{"compound": "CdHgTe2 (cadmium mercury telluride)", "space_group": "P3m1", "method": "r²SCAN", "V/N [Å³ per atom]": 35}
{"compound": "scheelite-type ZrSiO4", "method": "PET-OMat-S (machine-learned potential)", "V/N [Å³ per atom]": 10, "observed": "volume 9.81 Å³/atom (diffraction)"}
{"compound": "intermetallic AuCuSn2", "space_group": "P-3m1", "system": "(0001) biaxial strain, ε = +2%", "method": "GGA-PBEsol", "V/N [Å³ per atom]": 21}
{"compound": "InGa4AlN6", "space_group": "P3m1", "method": "PET-OMat-S (machine-learned potential)", "V/N [Å³ per atom]": 12}
{"compound": "Zr2GeSiO8", "space_group": "P-4m2", "system": "-1.5% biaxial strain in the (100) plane", "method": "rigid-ion Morse (force field)", "V/N [Å³ per atom]": 25}
{"compound": "Sc2GaAlS6", "space_group": "R3", "system": "+1% uniaxial strain along [0001]", "method": "PET-OMAD-S+D3(BJ) (machine-learned potential)", "V/N [Å³ per atom]": 19}
{"compound": "FeB-type TiB", "method": "GGA-PBEsol", "V/N [Å³ per atom]": 10, "observed": "volume 10.67 Å³/atom (diffraction)"}
{"compound": "Ta5TiC6 (tantalum titanium carbide)", "space_group": "C2/m", "system": "(001) biaxial strain, ε = +3%", "method": "GGA-PBEsol", "V/N [Å³ per atom]": 11}
{"compound": "α-CsPbBr3", "method": "revTPSS", "V/N [Å³ per atom]": 42, "observed": "volume 40.45 Å³/atom (diffraction)"}
{"compound": "InNbS4 (indium niobium sulfide)", "space_group": "P-6m2", "system": "(0001) biaxial strain, ε = +0.8%", "method": "PBE+D3(BJ)", "V/N [Å³ per atom]": 20}
{"compound": "AgRu3Si2 (silver ruthenium silicide)", "space_group": "P6/mmm", "method": "vdW-DF-cx", "V/N [Å³ per atom]": 16}
{"compound": "MgZn4O5 (magnesium zinc oxide)", "space_group": "P3m1", "system": "P3m1 configuration, 10% heteroatomic pairs", "method": "r²SCAN", "V/N [Å³ per atom]": 12}